First-principles data

When wurtzite boron phosphide (P6<sub>3</sub>mc) (+1.5% equibiaxial strain in (11-20)) is calculated with PBEsol, the theoretical minimum direct energy gap is 2.510 eV. In the lab, BP (F-43m) shows a smallest direct gap of 4.25 eV (film, photo- and electroreflectance). When AgSO4 (P-1) (+1.5% biaxial strain in the (010) plane) is calculated with r2SCAN, the cell parameter a is 4.784 Å, the b is 4.741 Å, the c is 8.335 Å, the crystallographic density D<sub>x</sub> is 4.055 g/cm3, the average nearest-neighbor distance is 1.593 Å and the d<sub>min</sub>(S–first shell) is 1.471 Å. When B<sub>2</sub>C<sub>2</sub>Ca (I4/mcm) is calculated with PET-MAD-S 1.6 (machine-learned potential), the average κ<sub>L</sub> at 300 K is 30.75 W/(m·K), the lattice thermal conductivity κ<sub>⊥</sub> (normal to c) at 300 K is 38.88 W/(m·K), the c-axis lattice thermal conductivity at 300 K is 14.47 W/(m·K) and the average lattice thermal conductivity of the isotopically pure crystal at 300 K is 34.02 W/(m·K). We ran optB88-vdW on NiSn (P6<sub>3</sub>/mmc) and found that its density of electronic states g(E) within roughly 0.2 eV on either side of the Fermi level is 0.550 states/eV per atom and its Fermi-surface average of v<sub>F</sub> is 6.792 10⁵ m/s. We ran PBEsol on NiAg2 (I4/mmm) and found that its polycrystalline shear modulus in the Voigt-Reuss-Hill approximation is 44.95 GPa, its polycrystalline Young's modulus (Hill) is 122.2 GPa, its elastic constant C<sub>11</sub> is 209.4 GPa, its elastic constant C<sub>12</sub> is 96.60 GPa, its elastic constant C<sub>13</sub> is 132.7 GPa and its elastic constant C<sub>33</sub> is 164.4 GPa. When silver aluminium selenide (AgAlSe<sub>2</sub>) (P4<sub>2</sub>/m) is calculated with r2SCAN (remark: without LO-TO splitting), the highest-frequency Γ mode without LO–TO splitting is 436 cm⁻¹. We ran PBEsol on AgAuGe<sub>2</sub>La (I-4m2) and found that its electron-phonon resistivity at 300 K is 19.2 uOhm cm. We ran HSE06 on AlGa<sub>2</sub>Sb<sub>3</sub> (I-4m2) and found that its theoretical energy band gap is 1.08 eV. We ran PBEsol on AsCdP (I2<sub>1</sub>2<sub>1</sub>2<sub>1</sub>) and found that its heat of formation is -0.06 eV atom⁻¹. We ran GAM on Ti6Ga2C (P-62m) and found that its cell volume per atom is 14.9 A^3/atom. We ran r2SCAN on ClSSrTl (R3m) and found that its cell volume per atom is 31.2 A^3/atom. When Co<sub>2</sub>Si<sub>3</sub>V (P-4m2) is calculated with HSE06, the heat of formation is -0.33 eV atom⁻¹. We ran PBEsol on HfMoN<sub>2</sub> (Pmma) and found that its electron-phonon resistivity at 300 K is 24.3 uOhm cm. We ran HSE06 on SbTeZn<sub>2</sub> (Amm2) and found that its cell volume per atom is 24.1 A^3/atom. When AgNaS (Cmme) is calculated with r2SCAN, the heat of formation is -0.74 eV atom⁻¹. When B<sub>3</sub>RbS<sub>5</sub> (P1) is calculated with PBEsol, the cell volume per atom is 21.6 A^3/atom. When AgPd<sub>3</sub>Zr<sub>2</sub> (P4mm) is calculated with PBEsol, the elastic constant C<sub>33</sub> is 270.2 GPa, the elastic constant C<sub>44</sub> is 62.51 GPa, the intraband plasma frequency ω<sub>p</sub> (isotropic average) is 4.014 eV, the ħω_p,ab is 4.324 eV, the Drude plasma frequency for light polarized along c is 3.308 eV and the orientationally averaged ρλ figure of merit is 18.24 10⁻¹⁶ Ω m². When NiPt<sub>7</sub> (Fm-3m) is calculated with rMS-RPBEl (remark: doubtful), the net magnetic moment μ is 0.27 μB per atom. When TaPt2 (Immm) (at 3 GPa) is calculated with HSE06, the density of electronic states g(E) within roughly 0.2 eV on either side of the Fermi level is 0.411 states/eV per atom and the Fermi-surface average of v<sub>F</sub> is 7.566 10⁵ m/s. We ran r2SCAN on Si<sub>4</sub>Sn (Imma) (remark: without LO-TO splitting) and found that its highest-frequency Γ mode without LO–TO splitting is 490 cm⁻¹. We ran SevenNet-l3i5 (machine-learned potential) on ZrTiSi2 (Amm2) and found that its polycrystalline shear modulus in the Voigt-Reuss-Hill approximation is 72.08 GPa, its polycrystalline Young's modulus (Hill) is 183.2 GPa, its total energy with respect to the Pmn21 structure is 12.78 meV atom⁻¹, its ν<sub>H</sub> is 0.271, its polycrystalline longitudinal sound velocity is 6.832 km s⁻¹ and its polycrystalline shear wave velocity is 3.829 km s⁻¹. We ran BEEF-vdW on TiAlH6 (R-3) (on the lattice of CrAlH6) and found that its net magnetic moment μ is 0.12 μB per atom. We ran LDA on RbK2OCl (P4/mbm) and found that its cell volume per atom is 25.5 A^3/atom. When LiK2BiCl6 (R3) is calculated with r2SCAN (remark: without LO-TO splitting), the highest-frequency Γ mode without LO–TO splitting is 269 cm⁻¹. When cadmium selenide (CdSe) (P4<sub>2</sub>/mnm) is calculated with PET-MAD-S 1.6 (machine-learned potential), the cell volume per atom is 30.3 A^3/atom. When CdSe (P63mc) is measured, the volume is 28.05 Å³/atom (diffraction). We ran PBEsol on CaAs2 (P21/m) and found that its cell volume per atom is 22.0 A^3/atom. We ran AM05 on AsMgPt (F-43m) (remark: without LO-TO splitting) and found that its highest-frequency Γ mode without LO–TO splitting is 267 cm⁻¹. When InAl4BiSb4 (Cm) is calculated with HSE06, the heat of formation is -0.22 eV atom⁻¹. When CaAu2AgZn2 (P-3m1) (-1% biaxial strain in the (0001) plane) is calculated with r2SCAN (remark: without LO-TO splitting), the highest-frequency Γ mode without LO–TO splitting is 187 cm⁻¹. We ran r²SCAN+D3(BJ) on Bi<sub>3</sub>InSe<sub>3</sub>Te<sub>3</sub> (R3m) and found that its conduction-band effective mass is 0.22 m_e. We ran HSE06 on AuMg<sub>5</sub> (P4/mmm) (lattice fixed to that of Mg<sub>5</sub>Ni) and found that its theoretical energy band gap is 0.00 eV. When CsNaCd2Sb2 (P-3m1) is calculated with PBEsol, the cell volume per atom is 31.5 A^3/atom.